In2S3 (indium sulfide) (Cmc21) was studied in r2SCAN+rVV10, where its mean atomic volume equals 23.8 Å³ per atom. As measured, In2S3 (R-3c) has a volume of 21.83 Å³/atom (diffraction).

IrCu (R-3m) was studied in r²SCAN, where its formation enthalpy equals 0.08 eV atom⁻¹.

The (109) surface of TaAg6Al2 (I4/mmm) was studied in the study of adsorption in HSE06+D4 (starting from r2SCAN's structures), where its oxygen adsorption energy E_ads at the HSE06-D4 level equals -1.93 eV.

the VSb2I2(01-13) surface (P-3m1) was studied in r2SCAN+D3, where its specific surface energy equals 0.46 J m⁻².

Within r2SCAN+rVV10, vulcanite copper monotelluride (Pmmn) is found to have a total magnetic moment per atom of 0.00 μB/atom.

TlGaO2(OH)2 (Pmn21) was studied in HSE06+D3, where its calculated bandgap energy equals 2.45 eV.

Within r²SCAN, BiSc4Ti3NbO16 (P-1) is found to have a formation enthalpy of -3.25 eV atom⁻¹.

Within r2SCAN+rVV10, ScHf3C3 (P2/m) is found to have a formation enthalpy of -0.92 eV atom⁻¹.